Simulation summary

We ran r2SCAN+D3(BJ) on SbSeI (P6₃mc) and found that its mh* (harmonic average over directions) is 0.855 mₑ, its isotropic shear modulus μ (Hill approximation) is 11.92 GPa, its Young's modulus (Voigt–Reuss–Hill average) is 30.48 GPa, its elastic stiffness coefficient c11 is 56.59 GPa and its elastic stiffness coefficient c12 is 22.91 GPa.
When C₁₀H₁₂Br₂CuN₄O₂ (P1̄) is calculated with DFT-LDA, the maximum spin magnetic moment on a single atom is 0.443 Bohr magnetons.
We ran DFT (PBEsol) on Co₄NiVS₈ (R3m) and found that its lowest zone-centre optic mode frequency (negative when imaginary) is 154.4 cm^-1.
When BiNi₂GaO₆ (R3) (biaxial ε∥ = -1.2%, (112̄0) plane) is calculated with r2SCAN meta-GGA, the net spin moment is 0.20 μB/atom.
We ran r2SCAN meta-GGA on Hf₅Al₂N₃ (R3̄m) (+0.5% [112̄0] uniaxial strain) and found that its electronic density of states near the Fermi level (within about 0.2 eV) is 0.316 states/eV per atom, its energy relative to the unstrained structure is 0.348 meV atom⁻¹ and its uniaxial stress (tension positive) is 1.550 GPa.
We ran SCAN on NbBAsO (P4/nmm) and found that its electronic density of states near the Fermi level (within about 0.2 eV) is 0.444 states/eV per atom.
When Hf₃InP (Cmcm) (+0.8% [010] uniaxial strain) is calculated with HISS, the theoretical E_gap is 0.00 eV.
When SnIr₃O₈ (Immm) is calculated with r2SCAN+rVV10, the electronic density of states near the Fermi level (within about 0.4 eV) is 0.442 states/eV per atom.
We ran SevenNet-l3i5+D3(BJ) (machine-learned potential) on C₉H₄BrN₃S₂ (P2₁/c) (remark: doubtful: it relaxed to a cell whose proportions differ from the given one's by over 8%) and found that its E_form is 0.08 eV/atom.
We ran SevenNet-l3i5 (machine-learned potential) on AgMnS2 (R3m) and found that its volume per atom is 17.5 Å3/atom.
When CsHg₂TlTe₄ (I222) is calculated with DFT (PBEsol), the volume per atom is 39.1 Å3/atom.
We ran MS2 on LiBi (P6₃/mmc) and found that its mean magnitude of the group velocity on the Fermi surface is 6.732 10⁵ m/s.
As measured, unstrained K2TaCl6 (Fm-3m) has a volume of 27.72 Å³/atom (293 K, diffraction). We ran SevenNet-l3i5 (machine-learned potential) on K₂TaCl₆ (Fm3̄m) (biaxial ε∥ = +0.5%, (110) plane) and found that its volume per atom is 29.7 Å3/atom.
We ran rev-vdW-DF2 on O (R-3m) (at 1.5 GPa) and found that its volume per atom is 15.0 Å3/atom.
We ran HSE06+D3 on ScSeCl (Pmmn) (using the ScSCl cell parameters) and found that its theoretical minimum direct band gap is 2.107 eV, its isotropic shear modulus μ (Hill approximation) is 19.84 GPa, its Young's modulus (Voigt–Reuss–Hill average) is 50.57 GPa and its VRH Poisson's ratio is 0.274.
When Lu₄AsTe₃ (Cmmm) is calculated with HSE12s, the theoretical E_gap is 0.00 eV.